DFT results

According to PET-OMAD-S (machine-learned potential), ZnSr4 (#87) (remark: without LO-TO splitting) has a highest-frequency Γ mode without LO–TO splitting of 108 1/cm.
According to r²SCAN, Al4InBSb6 (#156) has an average volume per atom of 28.6 Å3/atom.
According to PET-MAD-S 1.6 (machine-learned potential), Ag5BrI4 (#139) has a G_VRH of 10.54 GPa, a VRH Young's modulus of 28.81 GPa, an elastic stiffness c11 of 50.15 GPa, an elastic stiffness c12 of 29.78 GPa, an elastic stiffness c13 of 26.88 GPa and an elastic stiffness c33 of 56.31 GPa.
At the r²SCAN level, Zn2TaTi3 (#164) shows a density of 7.874 g/cm^3, an average nearest-neighbor distance of 2.650 angstrom, a unit-cell parameter a of 4.504 angstrom, a unit cell dimension c of 5.465 angstrom and a mean Zn-site bond distance (CN = 11) of 2.811 angstrom.
At the vdW-DF2 level, Sr4GeSe5 (#79) shows an average volume per atom of 32.1 Å3/atom.
At the HISS level, Hg3ZnSeTe3 (Pmm2) (+1.6% biaxial strain in the (001) plane) shows a calculated minimum direct band gap of 0.623 eV, a strain energy of 2.998 meV/atom and a ⟨σ∥⟩ (tension positive) of 0.953 GPa.
At the HSE06 level, CuPtSr2As2 (#187) shows a compression modulus of 69 GPa.
At the r²SCAN+SOC level, Hf4Si3Ge (#25) shows a density of states N(E) averaged over approximately EF ± 0.2 eV of 0.326 states/eV per atom.
According to PET-OMat-S (machine-learned potential), In3Cu2 (#164) has a min. optical phonon freq. at Γ (imag. as negative) of 65.52 1/cm.
According to PBEsol, CdMgO2 (#160) (under an applied pressure of 4 GPa) has a min. optical phonon freq. at Γ (imag. as negative) of 75.10 1/cm.
According to PBEsol, Mn3CoMgO8 (#186) (remark: not the ground state) has a compression modulus of 164 GPa.
According to PBEsol, RuLi2Cl6 (#148) has a magnetic moment per atom of 0.22 μ_B/atom.
At the PET-OMAD-S (machine-learned potential) level, wurtzite zinc selenide shows an average volume per atom of 22.4 Å3/atom. As measured, ZnSe (P63mc) has a volume of 22.39 Å³/atom (diffraction).
At the r²SCAN level, Zn3Cd4Te7 (#160) shows a min. optical phonon freq. at Γ (imag. as negative) of 18.29 1/cm, a lattice thermal conductivity at 300 K, averaged over x, y and z of 3.862 W m⁻¹ K⁻¹, an in-plane (⊥ c) lattice thermal conductivity at 300 K of 4.148 W m⁻¹ K⁻¹, a c-axis lattice thermal conductivity at 300 K of 3.290 W m⁻¹ K⁻¹ and an isotopically pure lattice thermal conductivity κ_pure at 300 K, averaged over x, y and z of 3.929 W m⁻¹ K⁻¹.
At the PBEsol level, CuKO (#139) shows an average volume per atom of 19.3 Å3/atom. When it is measured, the volume is 19.82 Å³/atom (diffraction).
At the r²SCAN level, Al3NiIr2Ti3 (#189) shows an average volume per atom of 14.7 Å3/atom.
At the r²SCAN level, GaAgBe2Se4 (#121) shows an average electron effective mass of 0.20 m_0.
According to LDA, ZrHfSi4C6 (#8) has an average electron effective mass of 0.32 m_0.
According to r²SCAN+D3(BJ), lithium tellurite (#150) has an average volume per atom of 12.5 Å3/atom. Experiment gives Li2TeO3 (C2/m) a volume of 27.53 Å³/atom (diffraction).
At the HSE06 level, WTaC2 (P-3m1) shows a density of states N(E) averaged over approximately EF ± 0.4 eV of 0.343 states/eV per atom.
At the DD-r²SCANH+SOC level, MgCaPCl (#166) shows a calculated minimum direct band gap of 4.310 eV.
According to PBEsol+D3, HgMg3Te4 (#215) (under an applied pressure of 8 GPa) has an average volume per atom of 28.9 Å3/atom.
At the AM05 level, Li2Ni3Ba (#191) shows a density of states N(E) averaged over approximately EF ± 0.2 eV of 0.467 states/eV per atom.
At the PBEsol level, ZnPb2Se2Te (#164) shows a density of states N(E) averaged over approximately EF ± 0.2 eV of 0.040 states/eV per atom, a G_VRH of 9.44 GPa, a VRH Young's modulus of 26.83 GPa, an elastic stiffness c11 of 63.41 GPa, an elastic stiffness c12 of 55.35 GPa and an elastic stiffness c13 of 46.22 GPa.
At the HSE06 level, HfZrO4 (P-4m2) (1 + 1 superlattice) shows a calculated band-gap energy of 5.96 eV.
According to HSE06, Al3PdCa2 (#166) has a density of states N(E) averaged over approximately EF ± 0.2 eV of 0.427 states/eV per atom.
According to r²SCAN+rVV10, Bi2SnTe4 (#166) has an E_form of -0.27 eV per atom. Experiment gives it a formation enthalpy of -170.5 kJ/mol, or -0.2524 eV/atom (298 K, EMF).
According to HSE06, MgHg2Te3 (Cmc21) has a calculated minimum direct band gap of 1.089 eV.
At the r²SCAN level, MgRuPtAl (F-43m) shows a ρ(300 K) of 3.2 uOhm cm.
At the HSE06 level, Ba2SnI6 (C2/m) (on the lattice of Sr2SnI6) shows a calculated band-gap energy of 2.85 eV.
At the PBEsol level, CuRu2W (#63) shows a ρ(300 K) of 47.7 uOhm cm.
According to r²SCAN+D3(BJ), Mo2WTaS8 (#156) (+1.5% biaxial strain in (0001), no Poisson relaxation) has a calculated band-gap energy of 0.00 eV.